Computed values

DFT-PBE predicts that rhombohedral Ga2NP (space group R3m) has a mean atomic volume of 16.2 A^3/atom.

PET-OMat-S (machine-learned potential) gives triclinic NiTa2O6 (space group P-1) ((001) in-plane biaxial strain of +1%) an E_strained − E_unstrained of 1.136 meV/atom and a mean in-plane stress σ_∥ (positive = tensile) of 1.390 GPa.

DFT-PBEsol gives rhombohedral IrCo (space group R-3m) an electronic DOS in a window of about ±0.4 eV centered on the Fermi energy of 1.289 states/eV per atom and a max. atomic spin moment m_s of 1.449 μ_B.

DFT-PBEsol predicts that rhombohedral La2MnFeO6 (space group R-3) (-1% [0001] uniaxial strain) (remark: not the ground state) has an electronic DOS in a window of about ±0.2 eV centered on the Fermi energy of 0.330 states/eV per atom, a spin polarization ratio near the Fermi energy of -99.77 %, a max. atomic spin moment m_s of 3.571 μ_B, an E_strained − E_unstrained of 0.889 meV/atom and a uniaxial stress (tension positive) of -2.221 GPa.

rev-vdW-DF2 predicts that Mo2SeTe3 (space group P3m1) (+1% uniaxial strain along [11-20]) has an E_strained − E_unstrained of 0.863 meV/atom and a uniaxial stress (tension positive) of 1.212 GPa.

PBE+D3(BJ) predicts that monoclinic SnTiS2Se2 (space group P2/m) has a formation energy of -0.77 eV/atom.

SCC-DFTB (tight binding) predicts that open-framework Si (Si24) (-1.2% [010] uniaxial strain) has an effective mass of electrons of 0.40 m₀. Experiment gives unstrained Si (Fd-3m) an electron mass of 0.26 mₑ (a conductivity mass).

SevenNet-0 (machine-learned potential) gives a sheet of BO2N (-0.5% uniaxial strain in its plane, at right angles to a shortest lattice vector) a minimum optical phonon frequency ω_min at the Γ point (imaginary modes negative) of -596.6 cm-1.

PET-OMat-S (machine-learned potential) predicts that trigonal HgMg3S3Se (space group P3m1) has a bulk modulus of 51 GPa.

DFT-PBEsol gives beta-tridymite SiO2 (space group P63/mmc) (+2.4% biaxial strain in the (0001) plane) a cell parameter a of 5.386 Å, a cell parameter along the c axis of 8.437 Å, a mass density of 1.883 g/cc, a ⟨d_NN⟩ of 1.622 Å, a distance from silicon to the closest atom in its first coordination shell of 1.611 Å and a distance from Si to its farthest first-shell neighbor of 1.633 Å. Experimentally, unstrained SiO2 (high tridymite, P63/mmc) has a density of 2.2 g/cm³ (high-temperature form). Experimentally, unstrained SiO2 (α-tridymite, P63/mmc) has a = 5.01, c = 8.18 Å (hexagonal cell).

rSCAN gives paraelectric hexagonal YGaO3 a mean atomic volume of 12.4 A^3/atom.

r²SCAN+rVV10 gives orthorhombic VTa2NbC4 (space group Pmm2) (-1.5% [100] uniaxial strain) a mean atomic volume of 10.6 A^3/atom.

SevenNet-0 (machine-learned potential) gives monoclinic SnGe2SiO8 (space group C2) a minimum optical phonon frequency ω_min at the Γ point (imaginary modes negative) of 67.76 cm-1.

PET-OMat-S (machine-learned potential) predicts that orthorhombic W2TiVO8 (space group Pmmm) (remark: doubtful: it relaxed to a cell whose proportions differ from the given one's by over 8%) has a minimum optical phonon frequency ω_min at the Γ point (imaginary modes negative) of -250.2 cm-1.

PET-MAD-S 1.6 (machine-learned potential) gives FeB-type HfSi (space group Pnma) a formation energy of -0.86 eV/atom. As measured, HfSi (Pnma) has a formation enthalpy of -142.26 kJ/mol.

DFT-PBE predicts that MnRuAs (space group P-62m) (at 4.5 GPa) has an electronic DOS in a window of about ±0.2 eV centered on the Fermi energy of 0.431 states/eV per atom, a spin polarization ratio near the Fermi energy of -37.60 % and a max. atomic spin moment m_s of 3.963 μ_B.